{"formula": "cubic In1 N1 Y3", "sg": "Pm-3m", "xc": "PBEsol", "volume [Å^3/atom]": 21.6}
{"formula": "hexagonal Ge1 Nd2 Ni2 Si1", "sg": "P-6m2", "xc": "PBEsol", "volume [Å^3/atom]": 18.7}
{"formula": "tetragonal Ni2 Si2 Zr1", "sg": "I4/mmm", "xc": "HSE12s", "volume [Å^3/atom]": 13.4, "experiment": "volume = 13.61 Å³/atom (diffraction)"}
{"formula": "TaRu5", "sg": "P-62m", "xc": "r2SCAN", "volume [Å^3/atom]": 14.2}